Within PET-OMat-S (machine-learned potential), CuMnO₂ (space group P-1) is found to have a cell volume per atom of 12.1 Å³/atom. In experiments on CuMnO2 (C2/m), the volume is 11.38 Å³/atom (diffraction). Ge₅Si₁₁ (space group Pm) was studied in GFN1-xTB (tight binding), where its cell volume per atom equals 22.7 Å³/atom. Within PBE+D3(BJ), As₃B₂Sc (space group P-3m1) is found to have a cell volume per atom of 15.7 Å³/atom. Within PET-MAD-S 1.6 (machine-learned potential), CuInSe2 (space group P3m1) is found to have a cell volume per atom of 24.5 Å³/atom. Experimentally, CuInSe2 (I-42d) has a volume of 24.29 Å³/atom (diffraction). Sr2NCl (space group R-3m) was studied in PET-MAD-S 1.6 (machine-learned potential), where its cell volume per atom equals 23.2 Å³/atom. As measured, it has a volume of 22.81 Å³/atom (diffraction). TaZn₂ (space group Fd-3m) (uniaxial strain ∥ [111]: -1%) was studied in PET-OMat-S (machine-learned potential), where its cell volume per atom equals 14.9 Å³/atom. Within r2SCAN+rVV10, InGaS2 (space group P-6m2) is found to have a cell volume per atom of 23.8 Å³/atom. Within PBEsol, Hf₂LaNaO₆ (space group P4/mmm) is found to have a cell volume per atom of 13.5 Å³/atom. Within rVV10, Bi₃GeInSe₇ (space group P3m1) is found to have a cell volume per atom of 28.2 Å³/atom. Al₃As₂P (space group P3m1) (-0.5% biaxial strain parallel to (0001)) was studied in PET-MAD-S 1.6 (machine-learned potential), where its cell volume per atom equals 21.9 Å³/atom. Mo2S3Se (space group P3m1) was studied in PBE+D3(BJ), where its cell volume per atom equals 17.8 Å³/atom. Ni₃Pd₂RuSi₃ (space group Amm2) was studied in SevenNet-l3i5 (machine-learned potential), where its cell volume per atom equals 12.6 Å³/atom. Within PBE, L10 CuNi is found to have a cell volume per atom of 11.3 Å³/atom. Within MACE-MPA-0 (machine-learned potential), In₄NP₃ (space group P-43m) is found to have a cell volume per atom of 23.4 Å³/atom. Within SevenNet-0 (machine-learned potential), GeMgO₄Zn₂ (space group P-42m) is found to have a cell volume per atom of 13.5 Å³/atom. SiSn (space group P3m1) was studied in GFN1-xTB (tight binding), where its cell volume per atom equals 27.1 Å³/atom. Within PBE+D3(BJ), Se₃W (space group P4/ncc) (-1.5% biaxial strain parallel to (001)) is found to have a cell volume per atom of 27.6 Å³/atom. Al₅Cu₂ (space group P6₃/mmc) was studied in EAM (force field) (remark: doubtful: it relaxed to a cell whose proportions differ from the given one's by over 8%), where its cell volume per atom equals 16.0 Å³/atom. Within Stillinger-Weber (force field), Hg2SSe (space group P63mc) is found to have a cell volume per atom of 26.6 Å³/atom. Within PBEsol, TlInNP (space group R3m) (at 3 GPa) is found to have a cell volume per atom of 20.2 Å³/atom. Mg₂PbSeTe₂ (space group Imm2) was studied in LDA, where its cell volume per atom equals 34.5 Å³/atom. Within PBEsol, FeOSrTe (space group Cmcm) is found to have a cell volume per atom of 21.6 Å³/atom. Cr₁₂FeTiZr₂ (space group P-6m2) was studied in PBE, where its cell volume per atom equals 13.6 Å³/atom. MoO₃-II (space group P2₁/m) was studied in rev-vdW-DF2, where its cell volume per atom equals 12.8 Å³/atom. Experiment gives MoO3 (Pnma) a volume of 12.68 Å³/atom (293 K, diffraction).